First-principles data

formula & symmetry & system & theory & remark & result & experiment \\
\hline
CaGa10O16 & R3m & - & HSE & - & K_HSE06 179 GPa; modulus of rigidity from HSE06 63 GPa; E (HSE06) 168 GPa & - \\
Sc2Al3 & Fdd2 & - & r²SCAN & - & atomic volume 19.2 A^3/atom & - \\
CuGe64Cl & R3m & no spin & r²SCAN & - & mass density 5.25 g/cc; cohesive energy 3.78 eV per atom; Fermi-level density of states 0.004 per eV per atom & - \\
Bi13O20 & I23, cubic & - & r²SCAN+rVV10 & - & mass density 9.40 g/cc; decomposition energy (negative if stable) 25 meV atom⁻¹; cohesive energy 4.04 eV per atom & - \\
Co2AlB2 & Cmmm & (111) surface & r²SCAN & on (111), N next to Al, H to Al, B and Co & r2SCAN E_act for NH3_ads dissociation 1.29 eV; kinetic barrier to dissociative adsorption of NH3 gas with the r2SCAN meta-GGA 0.32 eV; ETS for NH3 dissociation in r2SCAN 0.324 eV & - \\
SrPtSi2 & Cmcm & (001) surface & r²SCAN+rVV10 & - & surface energy 1.17 J/m^2 & - \\
calcium tungstate & I4_1/a, tetragonal & (001) surface plane & r²SCAN & - & ionization potential 7.88 eV & - \\
MgAs2 & I4_122, tetragonal & - & r²SCAN+rVV10 & - & calculated E_gap 1.14 eV & - \\
Ba3Bi5 & Fdd2, orthorhombic & - & r²SCAN+rVV10 & - & degree of elongation of the equilibrium particle shape 1.05; flatness of the Wulff construction 1.11; area fraction of the dominant facet family in the Wulff shape 28 %; ⟨γ⟩_Wulff 0.517 J/m^2; 5 nm particle formation energy -0.742 eV per atom; sphericity Ψ of the equilibrium particle shape 0.95 & - \\
Ca15Bi32SnO64 & C2/m, monoclinic & - & r²SCAN+rVV10 & - & atomic volume 17.0 A^3/atom & - \\
Sc4SbTe4 & C2/m, monoclinic & - & r²SCAN & - & degree of elongation of the equilibrium particle shape 1.04; flatness of the Wulff construction 1.283; area fraction of the dominant facet family in the Wulff shape 51 %; ⟨γ⟩_Wulff 0.40 J/m^2; 5 nm particle formation energy -1.270 eV per atom; sphericity Ψ of the equilibrium particle shape 0.84 & - \\
Co2Ga & Pnma, orthorhombic & - & r²SCAN & - & ΔHf -0.06 eV per atom & - \\
Nd2CoMnO6 & P21/c & - & r²SCAN+U (on a learned potential's structures, which DFT didn't relax again where its forces were small, with any size correction from that potential's own relaxations) & here with no correction for the supercell's size & migration barrier Em for 3D O diffusion by the vacancy mechanism 1.09 eV & - \\
CoAl6 & C2/c & - & r²SCAN & - & atomic volume 14.7 A^3/atom & - \\
Ba13Nb14O42 & P-1 & (011) surface & r²SCAN & - & surface energy 1.39 J/m^2 & - \\
1T-PtSe2 & P-3m1 & - & optB86b-vdW & - & atomic volume 20.6 A^3/atom & volume = 20.18 Å³/atom (diffraction) \\
La3Mo14O30 & P-1, triclinic & - & r²SCAN & - & atomic volume 11.2 A^3/atom & - \\
AgInW2O8 & P2/c & - & HSE06 (on a learned potential's structures, which DFT didn't relax again where its forces were small, with any size correction from that potential's own relaxations, and in HSE06's lattice) & - & HSE06-calculated migration energy Em of Cu_i along the easiest route 0.17 eV & - \\
Pd13B2 & P-1, triclinic & - & RPBE & −0.22 eV on another face & RPBE adsorption energy of H relative to that of OH -0.01 eV & - \\
Sr2Ag6In & P-3m1, trigonal & neutral strontium monovacancy (VSr), Sr-rich growth conditions & r²SCAN & - & formation enthalpy 2.42 eV & - \\
Sr2Ru3O8 & C2/m, monoclinic & (100) surface plane, slab: large & r²SCAN & - & CH3 adsorption energy (r2SCAN) 0.91 eV & - \\
magnesium zirconate & R3c, rhombohedral & (01-15) surface plane & r²SCAN & - & surface energy 1.78 J/m^2 & - \\
Mg3Al4Mo(HPO4)4(PO4)4·8H2O & P1, triclinic & - & r²SCAN & - & mass density 2.58 g/cc; decomposition energy (negative if stable) 43 meV atom⁻¹; cohesive energy 4.84 eV per atom & - \\
monoclinic sodium nickel oxide & - & neutral oxygen monovacancy (VO), O-rich growth conditions & r²SCAN+U & - & formation enthalpy 2.65 eV & - \\
Sc2SeS2 & C2/m, monoclinic & - & TASK & - & calculated Eg,dir^TASK − Eg,fund^TASK 0.49 eV & - \\
monoclinic Lu2O3 & C2/m & - & r²SCAN & - & rigidity modulus 77 GPa; tensile modulus 202 GPa & Lu2O3 (Ia-3): Young's modulus = 204 GPa; Lu2O3 (Mn2O3 type, Ia-3): shear modulus = 69.31 GPa (polycrystal, 293 K, 96% dense, resonance) \\
Nb4CoSi & P4/mcc, tetragonal & (310) surface plane, nonmagnetic calculation & r²SCAN & - & vacuum work function 4.06 eV & - \\
calcium copper oxychloride & I4/mmm, tetragonal & - & r²SCAN+rVV10 & - & total magnetic moment per atom 0.00 μB per atom & - \\
Ba8La15TiO32 & C2/m, monoclinic & - & r²SCAN & - & calculated E_gap 0.58 eV & - \\
HfTaCO & P2_1/m, monoclinic & nonmagnetic calculation & r²SCAN & - & atomic volume 11.7 A^3/atom & - \\
Pd5GaP & P4/mmm & (113) surface & r²SCAN & - & surface energy 1.50 J/m^2 & - \\
Li14MgAu & Amm2, orthorhombic & - & r²SCAN+rVV10 & - & mass density 1.73 g/cc; decomposition energy (negative if stable) 25 meV atom⁻¹; cohesive energy 1.85 eV per atom; Fermi-level density of states 0.39 per eV per atom & - \\